First-principles data

| crystal | space group | system | theory | enthalpy of formation [eV per atom] | expt. |
|---|---|---|---|---|---|
| La2ZnO4 | Cmce | - | DFT (r2SCAN) | -3.0 | - |
| C₈H₆O₄S₂ | P1̄, #2 | - | r2SCAN+D4 | -0.4 | - |
| MnSbF₈ | C2/c, #15 | - | r2SCAN+U | -2.5 | - |
| ZrNH | F4̄3m, #216 | - | DFT (r2SCAN) | -1.3 | - |
| TlSbO₃ | I2₁3, #199 | - | r2SCAN+rVV10 | -1.3 | - |
| Mn₃BaLiN₃ | P4/nmm, #129 | - | r2SCAN+rVV10 | -0.7 | - |
| Bi₂Na₃O₂F₅ | I4/mmm, #139 | - | DFT (r2SCAN) | -2.4 | - |
| BC8N | Imm2 | - | r2SCANh | 0.0 | - |
| Hf₂CrMn₂N₅ | R3m, #160 | - | r2SCAN+rVV10 | -1.3 | - |
| MnSe | Cm, #8 | - | r2SCAN+rVV10 | -0.9 | MnSe (Fm-3m): formation enthalpy = -160 kJ/mol (powder, vapour decomposition) |
| CoCs₂SiO₅ | R3m, #160 | - | r2SCAN+U | -2.0 | - |
| NbTiAs | I4/mmm, #139 | - | DFT (r2SCAN) | -0.7 | - |
| K3O(N3) | P4/mmm | - | r2SCAN+rVV10 | -0.6 | - |
| SnAuMgLi | F4̄3m, #216 | spin-unpolarized | DFT (r2SCAN) | -0.4 | - |
| Be₁₁CAs₆ | R3, #146 | - | r2SCAN+rVV10 | -0.1 | - |
| Ba(BF4)2 | P422 | - | DFT (r2SCAN) | -3.4 | - |
| α-MnC₂O₄·2H₂O | - | - | r2SCAN+U+rVV10 | -1.3 | - |
| Li4PbO4 | Cmcm | - | DFT (r2SCAN) | -1.7 | - |
| CsLiF2 | Fd-3m | - | DFT (r2SCAN) | -2.9 | - |
| CuTl₃F₆ | C2/m, #12 | - | DFT (r2SCAN) | -1.9 | - |
| CrO₂H | R3m, #160 | - | r2SCAN+U | -1.9 | Cr2O3(H2O) (phase not stated): formation enthalpy = -358 kcal/mol (298 K) |
| AlCuMg | Cmcm, #63 | - | DFT (r2SCAN) | -0.2 | - |
| Na2SrCdAs2 | Pmc21 | - | DFT (r2SCAN) | -0.8 | - |
| HgPbCs₂F₆ | Fm3̄m, #225 | - | DFT (r2SCAN) | -2.3 | - |